{"compound": "NbSrNO2", "space_group": "P4mm", "system": "substitutional barium on the strontium site, 1/8 substitution", "method": "HISS", "calculated max. energy gap near E_F [eV]": 3.823, "calculated energy of the lowest unoccupied state relative to the highest occupied state [eV]": 3.823, "measured": "undoped NbSrNO2 (alloy, I4/mcm): band gap = 1.9 eV (optical absorption edge)"}
{"compound": "UCs2O2Cl4", "space_group": "C2/m", "system": "substitutional nitrogen on the oxygen site, 25% N substitution", "method": "DD-r2SCANH", "remark": "doubtful", "calculated max. energy gap near E_F [eV]": 4.161}
{"compound": "M'-TaYO4", "method": "optB88-vdW", "calculated max. energy gap near E_F [eV]": 4.088, "calculated energy of the lowest unoccupied state relative to the highest occupied state [eV]": 4.088, "measured": "optical gap = 5.1 eV (at an unstated temperature, from absorption and luminescence, on a powder)"}
{"compound": "Chevrel-phase Mo3Se4", "method": "r2SCAN+rVV10", "calculated max. energy gap near E_F [eV]": 1.007, "calculated energy of the lowest unoccupied state relative to the highest occupied state [eV]": 0.017, "measured": "band gap = 0 eV (Chevrel phase, a metal, no gap)"}
{"compound": "CuCoMgO4", "space_group": "Imma", "system": "neutral vacant oxygen site (3-fold site), 28-atom simulation cell", "method": "HSE06 hybrid DFT", "calculated max. energy gap near E_F [eV]": 1.097, "calculated energy of the lowest unoccupied state relative to the highest occupied state [eV]": 1.097, "net magnetic moment of the simulation cell (spin only) [μB]": 10, "maximum local spin moment [μB]": 1.741}
{"compound": "Sn3ZnMgO8", "space_group": "Cm", "system": "neutral vacant oxygen site (site 3 of 6), 26-atom simulation cell", "method": "PBE0", "calculated max. energy gap near E_F [eV]": 3.193, "calculated energy of the lowest unoccupied state relative to the highest occupied state [eV]": 3.193}
{"compound": "ZnCu2SiS4", "space_group": "Pmn21", "method": "evGW0@r2SCAN", "calculated max. energy gap near E_F [eV]": 2.302, "calculated energy of the lowest unoccupied state relative to the highest occupied state [eV]": 2.302, "measured": "band gap = 2.99 eV (wurtz-stannite, indirect, E perpendicular to c, extrapolated to 0 K)"}
{"compound": "TlNa2SbI6", "space_group": "R3", "system": "substitutional silver on the sodium site (site 1 of 2), 1/8 substitution", "method": "HISS", "calculated max. energy gap near E_F [eV]": 2.662, "calculated energy of the lowest unoccupied state relative to the highest occupied state [eV]": 2.662}
{"compound": "LuYLa4O9", "space_group": "Cm", "system": "neutral vacant oxygen site (next to 2 La and 2 Lu), 30-atom simulation cell", "method": "r2SCAN+D3(BJ)", "calculated max. energy gap near E_F [eV]": 3.132, "calculated energy of the lowest unoccupied state relative to the highest occupied state [eV]": 0.904}
{"compound": "cubic In2Ge2O7", "system": "substitutional rhenium on the germanium site, 1/8 substitution", "method": "HSE06 hybrid DFT", "remark": "doubtful", "calculated max. energy gap near E_F [eV]": 1.194, "measured": "undoped In2Ge2O7 (C2/m): band gap = 4.43 eV"}
{"compound": "monoclinic ZrO2", "system": "substitutional molybdenum on the zirconium site, 1/8 substitution", "method": "DD-RSH-CAM", "remark": "doubtful", "calculated max. energy gap near E_F [eV]": 4.471, "measured": "undoped ZrO2 (P21/c): band gap = 5.5 eV"}
{"compound": "CdCaRb2F6", "space_group": "Fm-3m", "system": "neutral helium in an interstitial position, 40-atom simulation cell", "method": "HSE06 hybrid DFT", "calculated max. energy gap near E_F [eV]": 7.251, "calculated energy of the lowest unoccupied state relative to the highest occupied state [eV]": 7.251}